[DFT (PBEsol)] IGZO (InGaZnO₄) (space group R3m, #160): a = 3.318 angstrom, unit cell dimension c = 25.80 angstrom, density ρ = 6.359 g/cm^3, mean nearest-neighbour (NN) spacing = 1.985 angstrom, shortest O–neighbor distance in the first coordination shell = 1.915 angstrom, longest O–X distance (X = first-shell neighbor) = 2.196 angstrom; vs expt.: InGaZnO4 (R-3m): density 6.1 g/cm³ (single crystal, epitaxial film, X-ray reflectivity)
[r2SCAN meta-GGA] TlSe-type thallium monosulfide: a = 7.874 angstrom, unit cell dimension c = 6.898 angstrom, density ρ = 7.344 g/cm^3, mean nearest-neighbour (NN) spacing = 2.778 angstrom, shortest Tl–neighbor distance in the first coordination shell = 2.574 angstrom, longest Tl–X distance (X = first-shell neighbor) = 3.449 angstrom; vs expt.: a = 7.79, c = 6.79 Å (powder X-ray diffraction at room temperature), density 7.61 g/cm³ (tetragonal)
[DFT (PBE)] R8 silicon (space group R-3, #148), external pressure of 7.5 GPa: a = 9.231 angstrom, unit cell dimension c = 5.490 angstrom, density ρ = 2.763 g/cm^3, mean nearest-neighbour (NN) spacing = 2.323 angstrom, shortest Si–neighbor distance in the first coordination shell = 2.323 angstrom, longest Si–X distance (X = first-shell neighbor) = 2.402 angstrom; vs expt.: Si (Fd-3m) at ambient pressure: density 2.33 g/cm³ (bulk)
[DFT (PBEsol)] In4Ga2As3Sb3 (space group Amm2), at 6 GPa: a = 15.76 angstrom, b lattice parameter = 5.502 angstrom, unit cell dimension c = 5.992 angstrom, density ρ = 7.599 g/cm^3, mean nearest-neighbour (NN) spacing = 2.718 angstrom, shortest Sb–neighbor distance in the first coordination shell = 2.679 angstrom
[PBE+U] FeLiCs₂F₆ (space group P-3m1, #164): a = 6.375 angstrom, unit cell dimension c = 5.201 angstrom
[DFT (PBEsol)] edgarbaileyite (Hg₆Si₂O₇), biaxial ε∥ = -2%, (010) plane: a = 11.60 angstrom, b lattice parameter = 7.906 angstrom, unit cell dimension c = 5.906 angstrom, density ρ = 9.016 g/cm^3, mean nearest-neighbour (NN) spacing = 1.827 angstrom, shortest Hg–neighbor distance in the first coordination shell = 2.110 angstrom; vs expt.: Hg6Si2O7 (C2/m): a = 11.755, b = 7.678, c = 5.991 Å (single crystal, single-crystal X-ray diffraction, on the paper's own axes); unstrained Hg6Si2O7 (edgarbaileyite, C2/m): density 9.13 g/cm³ (X-ray density)
[DFT (PBEsol)] vanadium monoselenide (VSe) (space group Cmcm, #63): a = 3.775 angstrom, b lattice parameter = 5.939 angstrom, unit cell dimension c = 5.942 angstrom, density ρ = 6.478 g/cm^3, mean nearest-neighbour (NN) spacing = 2.549 angstrom
[PBE+U] V₂Cu₄O₇ (space group C222₁, #20): a = 4.896 angstrom, b lattice parameter = 9.875 angstrom, unit cell dimension c = 15.25 angstrom
[DFT (PBE)] AlGaSc₂O₆ (space group R3, #146): a = 5.151 angstrom, unit cell dimension c = 13.91 angstrom, density ρ = 4.405 g/cm^3, mean nearest-neighbour (NN) spacing = 1.964 angstrom
[DFT (PBEsol)] SrYCo4C4 (space group F222), -1% biaxial strain in the (001) plane: a = 5.744 angstrom, b lattice parameter = 8.548 angstrom, unit cell dimension c = 9.050 angstrom, density ρ = 6.880 g/cm^3, mean nearest-neighbour (NN) spacing = 2.049 angstrom, shortest C–neighbor distance in the first coordination shell = 1.870 angstrom
[DFT-LDA] MoTi (space group C2/m, #12), uniaxial strain ∥ [001]: +0.75%: a = 9.914 angstrom, b lattice parameter = 3.088 angstrom, unit cell dimension c = 6.379 angstrom, density ρ = 7.856 g/cm^3, mean nearest-neighbour (NN) spacing = 2.635 angstrom, shortest Ti–neighbor distance in the first coordination shell = 2.623 angstrom
[r2SCAN meta-GGA] Zn₃MgTe₄ (space group Amm2, #38), biaxial ε∥ = -0.75%, (001) plane: a = 4.346 angstrom, b lattice parameter = 8.706 angstrom, unit cell dimension c = 12.53 angstrom, density ρ = 5.119 g/cm^3, mean nearest-neighbour (NN) spacing = 2.660 angstrom, shortest Zn–neighbor distance in the first coordination shell = 2.633 angstrom
[PBE+U] Cr₄Mn₇MgO₁₆ (space group C2, #5): a = 8.956 angstrom, b lattice parameter = 8.333 angstrom, unit cell dimension c = 8.529 angstrom, ∠(a, c) of the conventional cell = 90.00 degrees
[DFT (PBE)] hexagonal cadmium telluride, biaxial ε∥ = -2%, (0001) plane: a = 4.582 angstrom, unit cell dimension c = 7.781 angstrom, density ρ = 5.634 g/cm^3, mean nearest-neighbour (NN) spacing = 2.839 angstrom, shortest Te–neighbor distance in the first coordination shell = 2.839 angstrom, longest Te–X distance (X = first-shell neighbor) = 2.861 angstrom; vs expt.: unstrained CdTe (P63mc): a = 4.57, c = 7.47 Å; unstrained CdTe (wurtzite, P63mc): density 5.9 g/cm³ (300 K)
[PBE+D3(BJ)] PtIrS₂Te₂ (space group Cm, #8), biaxial ε∥ = -0.75%, (001) plane: a = 11.61 angstrom, b lattice parameter = 3.746 angstrom, unit cell dimension c = 6.594 angstrom, density ρ = 9.860 g/cm^3, mean nearest-neighbour (NN) spacing = 2.495 angstrom, shortest Te–neighbor distance in the first coordination shell = 2.591 angstrom
[DFT (PBE)] Co2PI (space group P-6m2), at 5 GPa: a = 3.345 angstrom, unit cell dimension c = 6.306 angstrom, density ρ = 7.492 g/cm^3, mean nearest-neighbour (NN) spacing = 2.387 angstrom, shortest P–neighbor distance in the first coordination shell = 2.262 angstrom, longest P–X distance (X = first-shell neighbor) = 2.262 angstrom
[DFT (PBE)] Ba4OBr6 (space group P63mc), -2.25% uniaxial strain along [0001]: a = 10.58 angstrom, unit cell dimension c = 7.895 angstrom, density ρ = 4.535 g/cm^3, mean nearest-neighbour (NN) spacing = 2.983 angstrom, shortest O–neighbor distance in the first coordination shell = 2.546 angstrom, longest O–X distance (X = first-shell neighbor) = 2.577 angstrom; vs expt.: unstrained Ba4OBr6 (P63mc): a = 10.301 Å (single crystal, 173 K, single-crystal X-ray diffraction)
[r2SCAN+D3(BJ)] GaIn₃Te₂Se₂ (space group P3m1, #156): a = 4.107 angstrom, unit cell dimension c = 34.38 angstrom, density ρ = 5.470 g/cm^3, mean nearest-neighbour (NN) spacing = 2.677 angstrom, shortest In–neighbor distance in the first coordination shell = 2.602 angstrom, longest In–X distance (X = first-shell neighbor) = 2.801 angstrom
[DFT (PBEsol)] theta-tantalum nitride (space group P-6m2, #187), biaxial ε∥ = -1%, (0001) plane: a = 2.894 angstrom, unit cell dimension c = 2.882 angstrom, density ρ = 15.49 g/cm^3, mean nearest-neighbour (NN) spacing = 2.206 angstrom, shortest N–neighbor distance in the first coordination shell = 2.206 angstrom, longest N–X distance (X = first-shell neighbor) = 2.206 angstrom; vs expt.: unstrained TaN (P-6m2): a = 2.94, c = 2.89 Å (single crystal, single-crystal XRD); unstrained TaN (ε, hexagonal, P-62m): density 13800 kg/m³
[r2SCAN meta-GGA] NiPt₃GeSi₃ (space group Pm, #6), uniaxial strain ∥ [001]: +1%: a = 5.506 angstrom, b lattice parameter = 3.542 angstrom, unit cell dimension c = 6.032 angstrom, density ρ = 11.30 g/cm^3, mean nearest-neighbour (NN) spacing = 2.403 angstrom, shortest Ge–neighbor distance in the first coordination shell = 2.432 angstrom
[DFT (PBEsol)] Pb2ZrTiO6 (space group Pmm2): a = 4.012 angstrom, b lattice parameter = 7.941 angstrom, unit cell dimension c = 4.264 angstrom, density ρ = 7.939 g/cm^3, mean nearest-neighbour (NN) spacing = 2.036 angstrom
[PBE+D3(BJ)] LiCH3O3 (space group Pna21): a = 9.918 angstrom, b lattice parameter = 6.397 angstrom, unit cell dimension c = 4.825 angstrom, density ρ = 1.518 g/cm^3, mean nearest-neighbour (NN) spacing = 1.207 angstrom; vs expt.: a = 9.989, b = 6.504, c = 4.856 Å (X-ray diffraction, on the paper's own axes)
[r2SCAN meta-GGA] BaH₂GeO₄ (space group I-42d, #122), external pressure of 6 GPa: a = 7.440 angstrom, unit cell dimension c = 6.873 angstrom, density ρ = 4.818 g/cm^3, mean nearest-neighbour (NN) spacing = 1.452 angstrom, average distance from the Ba site to its 8 nearest neighbors = 2.722 angstrom
[DFT (PBE)] PbMgGe₂N₄ (space group Cm, #8), external pressure of 8 GPa: a = 8.934 angstrom, b lattice parameter = 5.548 angstrom, unit cell dimension c = 5.156 angstrom, density ρ = 6.760 g/cm^3, mean nearest-neighbour (NN) spacing = 1.913 angstrom, shortest N–neighbor distance in the first coordination shell = 1.813 angstrom
[DFT-LDA] W₂Hf₂N₅ (space group C2/m, #12): a = 9.575 angstrom, b lattice parameter = 4.232 angstrom, unit cell dimension c = 6.777 angstrom, density ρ = 13.32 g/cm^3, mean nearest-neighbour (NN) spacing = 2.085 angstrom, ∠(a, c) of the conventional cell = 133.8 degrees
[r2SCAN+D3(BJ)] W₂SSe₃ (space group P3m1, #156), uniaxial strain ∥ [1-100]: +1.5%: a = 3.298 angstrom, unit cell dimension c = 12.88 angstrom, density ρ = 8.796 g/cm^3, mean nearest-neighbour (NN) spacing = 2.488 angstrom, shortest W–neighbor distance in the first coordination shell = 2.419 angstrom, longest W–X distance (X = first-shell neighbor) = 2.541 angstrom
[r2SCAN meta-GGA] aluminum niobate (AlNbO₄) (space group Pbcn, #60), biaxial ε∥ = -1.2%, (001) plane: a = 4.424 angstrom, b lattice parameter = 11.16 angstrom, unit cell dimension c = 4.809 angstrom, density ρ = 5.142 g/cm^3, mean nearest-neighbour (NN) spacing = 1.880 angstrom, shortest Nb–neighbor distance in the first coordination shell = 1.903 angstrom
[r2SCAN meta-GGA] Mg₂GeSnO₆ (space group Cc, #9), biaxial ε∥ = +0.5%, (100) plane: a = 10.90 angstrom, b lattice parameter = 9.151 angstrom, unit cell dimension c = 5.578 angstrom, density ρ = 4.365 g/cm^3, mean nearest-neighbour (NN) spacing = 1.869 angstrom, shortest Ge–neighbor distance in the first coordination shell = 1.741 angstrom
[PBE+U] TbGdPt2Si4 (space group Immm): a = 4.290 angstrom, b lattice parameter = 8.531 angstrom, unit cell dimension c = 16.03 angstrom
[PBE+U] GaAg₂Mn₃O₈ (space group P2/c, #13): a = 6.103 angstrom, b lattice parameter = 6.338 angstrom, unit cell dimension c = 10.52 angstrom, ∠(a, c) of the conventional cell = 124.6 degrees
[DFT (PBE)] Cu₆SeS₅ (space group P3m1, #156), external pressure of 1.5 GPa: a = 3.812 angstrom, unit cell dimension c = 16.61 angstrom, density ρ = 4.929 g/cm^3, mean nearest-neighbour (NN) spacing = 2.231 angstrom
[DFT (PBE)] Mg2CdHgTe4 (space group Cm): a = 15.42 angstrom, b lattice parameter = 4.662 angstrom, unit cell dimension c = 8.021 angstrom, density ρ = 5.103 g/cm^3, mean nearest-neighbour (NN) spacing = 2.830 angstrom, ∠(a, c) of the conventional cell = 100.2 degrees